Computed values

At the PBEsol level, ScWMo<sub>4</sub> (C2/m) (uniaxial [001] strain of -1%) shows a volume of 16 Å³ per atom.
According to r²SCAN, PtB (I4/mmm) (shear strain of +3.6% between the [110] and [001] directions) has a density of states within about 0.2 eV of the Fermi level of 0.092 states/eV per atom, an energy relative to the unstrained cell of 3.345 meV/atom and a shear stress of 2.171 GPa.
According to HSE06, ordered VSe<sub>1.5</sub>Te<sub>0.5</sub> (R3m) (at the lattice parameters of Mo<sub>2</sub>Se<sub>3</sub>Te) has a density of states within about 0.2 eV of the Fermi level of 0.115 states/eV per atom, a spin polarisation near the Fermi level of 17.79 % and a largest spin moment on one atom of 1.445 μB.
According to r²SCAN+D3(BJ), HfNbPt<sub>2</sub>S<sub>8</sub> (P2/m) (remark: doubtful: it includes the strain energy of another functional's geometry) has an energy of formation of -0.9 eV per atom.
At the LDA level, Sn<sub>2</sub>Sb<sub>2</sub>Te<sub>3</sub>S<sub>2</sub> (Cm) (biaxial ε<sub>∥</sub> = -1.5%, (100) plane) shows a mean in-plane stress, positive in tension of -1.835 GPa.
As measured, AgGaTe2 (I-42d) has a volume of 29.51 Å³/atom (diffraction). At the SevenNet-l3i5 (machine-learned potential) level, AgGaTe2 (Amm2) shows a volume of 32 Å³ per atom.
At the HSE06 level, Ba5Sb2OSe (P4/mmm) shows a volume of 37 Å³ per atom.
According to optB86b-vdW, Ta<sub>5</sub>CoSi<sub>2</sub> (P-4m2) (at the lattice parameters of V<sub>5</sub>CoSi<sub>2</sub>) has a density of states within about 0.2 eV of the Fermi level of 0.498 states/eV per atom.
At the r²SCAN level, Ti<sub>2</sub>NbVSi<sub>4</sub> (Pmmm) shows a volume of 14 Å³ per atom.
At the HSE06 level, In<sub>2</sub>Al<sub>4</sub>PSb<sub>5</sub> (P3m1) shows an onset of strong absorption (10 per μm) of 2.526 eV, a reflectance at 589 nm of 33.78 %, a refractive index at 589 nm of 3.764, an extinction coefficient at 589 nm of 0.205, a refractive index at 193 nm of 1.009 and an extinction coefficient at 193 nm of 2.474.
According to TASK, KInI3 (R3) has a mean electron mass of 0.47 electron masses.
At the r²SCAN level, BaSrMg<sub>2</sub>In<sub>6</sub> (C222) (biaxial ε<sub>∥</sub> = -1.5%, (001) plane) shows a longest distance from Ba to its first shell of neighbours of 3.922 Å and a strain normal to the (001) plane of 1.008 %.